Computed values

According to DFT-PBE, manganese indium gallium carbide (Mn6InGaC2) (P4/mmm) has a near-Fermi-level density of states (DOS, window half-width ≈ 0.2 eV) of 0.734 states/eV per atom, a spin polarization near the Fermi level of -43.75 % and a maximum local spin moment of 2.544 μ_B.

According to BLYP, Sc3AlN4 (P4/mmm) (+2.4% uniaxial strain along [110]) has a calculated lowest direct bandgap of 0.272 eV.

According to DFT (r2SCAN), Ga2AlAsSb2 (Imm2) ((001) biaxial strain, ε∥ = -3%, ε⊥ = 0) has a calculated band gap of 0.7 eV.

According to DFT-PBEsol, Ge2TiZrO6 (P4/mmm) has a formation energy from the elements of -2.1 eV atom⁻¹.

At the DFT-PBEsol level, lithium cobalt chloride (Li2CoCl4) (Cmmm) (+1% axial strain in the [010] direction) shows a volume per atom of 18 Å³/atom.

At the DFT-PBE level, a sheet of InOCl (+1.2% biaxial strain in its plane) (remark: without LO-TO splitting) shows a highest Γ-point phonon frequency of 562 cm^-1.

According to DFT-PBEsol, VNbSe4 (Cmmm) (+2% biaxial strain in the (001) plane) has an a of 8.843 Å, a b of 8.908 Å, a cell length c of 3.307 Å, a density of 5.860 g/cc, an average nearest-neighbor distance ⟨dNN⟩ of 2.480 Å and a min. V–1NN distance of 2.428 Å.

At the PBE+D3(BJ) level, titanium molybdenum rhenium sulfide (TiMo2ReS8) (Pmm2) (+0.5% (010) biaxial strain) shows a maximum first-shell Re–neighbour separation r_max of 2.393 Å and a (010) out-of-plane strain of -0.053 %.

According to PET-OMAD-S+D3(BJ) (machine-learned potential), an isolated sheet of BAs (remark: without LO-TO splitting) has a highest Γ-point phonon frequency of 825 cm^-1.

According to DFT-PBEsol, AgAuS (Cmcm) (-0.75% biaxial strain in the (001) plane) has a maximum first-shell Ag–neighbour separation r_max of 2.423 Å.

At the DFT-PBEsol level, CoNiCu2 (P4mm) shows a magnetization M of 0.5 μ_B/atom.

According to DFT-PBEsol, W2V2Ge3Si5 (Pm) has a formation energy from the elements of -0.3 eV atom⁻¹.

According to DFT-PBE, the Zr-Co-Cd compound Zr4Co2Cd5 (P2/m) has a formation energy from the elements of -0.2 eV atom⁻¹.

Experiment gives HfO2 (P21/c) a band gap of 5.8 eV (monoclinic). At the WC level, m-HfO2 shows a calculated band gap of 4.0 eV.

Experiment gives unstrained CuGaSSe (I-42d) an optical gap of 1.92 eV (temperature not clearly stated, probably 77 K, absorption). At the B3LYP level, CuGaSSe (Cc) (-1.2% biaxial strain in the (100) plane) shows a calculated lowest direct bandgap of 1.847 eV.

According to DFT (r2SCAN), cesium chloride (CsCl) (Pm-3m) (constrained to the CsBr lattice) has an average nearest-neighbor distance ⟨dNN⟩ of 3.746 Å and a mean distance between the chlorine site and the 8 closest atoms of 3.746 Å.

At the PET-OMat-S (machine-learned potential) level, an isolated sheet of In2TeSe (both in-plane lattice constants changed by +2.25%) (remark: without LO-TO splitting) shows a highest Γ-point phonon frequency of 193 cm^-1.

According to DFT (LDA), GeBiSbSe4 (I-4m2) has a formation energy from the elements of -0.1 eV atom⁻¹.

When unstrained SiO2 (P3121) is measured, the volume is 12.56 Å³/atom (diffraction). According to non-SCC DFTB (tight binding), α-quartz SiO2 (+1.2% (0001) biaxial strain) has a volume per atom of 13 Å³/atom.

At the DFT-PBEsol level, iridium cobalt silicide (IrCo3Si8) (R-3m) (at 4 GPa) shows a near-Fermi-level density of states (DOS, window half-width ≈ 0.4 eV) of 0.331 states/eV per atom.

According to DFT-PBE, indium gallium aluminum antimonide (InGaAl2Sb4) (P-4m2) (under uniaxial strain of +2% in the [110] direction, other dimensions fixed) has an average nearest-neighbor distance ⟨dNN⟩ of 2.741 Å, a min. Ga–1NN distance of 2.731 Å and a maximum first-shell Ga–neighbour separation r_max of 2.731 Å.

At the DFT-PBEsol level, GaSb3SeTe5 (Imm2) (remark: doubtful) shows a near-Fermi-level density of states (DOS, window half-width ≈ 0.2 eV) of 0.469 states/eV per atom.

At the DFT-PBE level, the Fe-Co-Pt-Ni compound Fe3CoPt3Ni5 (Pmm2) (-1.5% (001) biaxial strain) shows an a of 3.632 Å, a b of 3.640 Å, a cell length c of 11.17 Å, a density of 12.43 g/cc, an average nearest-neighbor distance ⟨dNN⟩ of 2.546 Å and a min. Fe–1NN distance of 2.491 Å.

In experiments on NiO (Fm-3m), the ordered moment is 1.698 μB (for Ni, 300 K, neutron powder diffraction). At the DFT-PBE level, rock-salt NiO (remark: not the ground state) shows a near-Fermi-level density of states (DOS, window half-width ≈ 0.2 eV) of 0.258 states/eV per atom, a Fermi-surface average of vF of 2.344 10⁵ m/s, a spin polarization near the Fermi level of 17.32 % and a maximum local spin moment of 1.631 μ_B.